| Crystal | Space group | System | Theory | V/N [Å^3/atom] | expt. |
|---|---|---|---|---|---|
| MoP | P6₃/mmc | - | PBEsol | 14.1 | MoP (P-6m2): volume = 14.35 Å³/atom (diffraction) |
| B3P2As | I-4m2 | -0.5% uniaxial strain along [100] | MACE-MPA-0+D3(BJ) (machine-learned potential) | 12.0 | - |
| thortveitite-type In₂Si₂O₇ | - | biaxially strained by +2% in the (001) plane | PBEsol | 12.3 | unstrained In2Si2O7 (C2/m): volume = 11.89 Å³/atom (300 K, diffraction) |
| ordered TiGe₀.₂₅Si₁.₇₅ | C2 | +2.4% [001] uniaxial strain | PBE | 14.6 | - |
| orthorhombic perovskite BaTiO₃ | - | biaxially strained by +1% in the (100) plane | PBEsol | 13.0 | unstrained BaTiO3 (Amm2): volume = 12.85 Å³/atom (diffraction) |
| ordered Ga₀.₂₅Al₀.₇₅Sb | Pmm2 | - | PBEsol | 27.9 | - |
| Hf₂IrAgSn₂ | R3m | -1.6% [11̄00] uniaxial strain | LDA | 20.6 | - |
| Li3Ag3Sn2 | R3m | +0.5% uniaxial strain along [1-100] | PBE | 18.2 | - |
| InAlO3 | Pm-3m | at 8 GPa | PBEsol | 9.6 | - |
| SnTa₂CGe₂ | P3m1 | - | rev-vdW-DF2 | 19.1 | - |
| ordered Cd₀.₅Zn₀.₅S | R3m | - | Stillinger-Weber (force field) | 22.2 | - |
| Sr2RuTaO6 | P4/mmm | - | r2SCAN | 12.8 | - |
| LiFeP₂O₇ | P2₁ | - | CHGNet 0.3.0 (machine-learned potential) | 12.3 | volume = 11.51 Å³/atom (diffraction) |
| shandite-type Ni₃In₂S₂ | - | - | PET-MAD-S 1.6 (machine-learned potential) | 16.1 | - |
| Au₄CuAl₅ | P6̄m2 | - | LDA | 15.6 | - |
| B1 CdS | - | - | MACE-MPA-0+D3(BJ) (machine-learned potential) | 20.0 | CdS (F-43m): volume = 24.81 Å³/atom (diffraction) |
| CuInAsCl | I2₁2₁2₁ | biaxially strained by +3.6% in the (001) plane | PBEsol | 24.4 | - |
| NbTaSi2 | Pmm2 | at 2.5 GPa | r2SCAN | 15.4 | - |
| HgCu₃S₄ | Pm | at 4.5 GPa | PET-MAD-S 1.6 (machine-learned potential) | 18.1 | - |
| Zr5Sn3Se | P63/mcm | +1.6% biaxial strain in the (0001) plane | PBEsol | 21.5 | - |
| ordered W₀.₅Mo₀.₅O₂ | Cm | at 4 GPa | PET-OMAD-S+D3(BJ) (machine-learned potential) | 10.6 | - |
| ordered Hf₀.₅Zr₀.₅S₂ | P4̄m2 | - | PET-OMat-S+D3(BJ) (machine-learned potential) | 20.2 | - |
| In₂AlP₂Sb | Imm2 | biaxially strained by +0.75% in the (100) plane | PET-OMAD-S (machine-learned potential) | 26.6 | - |
| Cu₂TaCo₃ | Cm | - | PBEsol | 11.8 | - |
| Al₄NPSb₂ | R3m | at 2 GPa | PBEsol | 21.0 | - |
| PbSnO₂S | I4mm | - | PBEsol | 16.7 | - |
| Ag2TaNbO6 | R3 | at 6 GPa | PBE | 12.1 | - |
| ordered In₀.₂Ga₀.₈Sb | I4̄m2 | - | PBEsol | 29.8 | - |
| In₄O₄SeS | P6̄m2 | biaxially strained by -1% in the (0001) plane | PBEsol | 15.0 | - |
| CuO | P4₂/mmc | - | PBEsol+D3 | 10.6 | CuO (C2/c): volume = 10.11 Å³/atom (diffraction) |
| zinc blende HgO | - | - | WC | 17.7 | HgO (Imm2): volume = 16.13 Å³/atom (diffraction) |
| Cd₅HgS₂Se₄ | P3m1 | - | PET-OMAD-S (machine-learned potential) | 27.1 | - |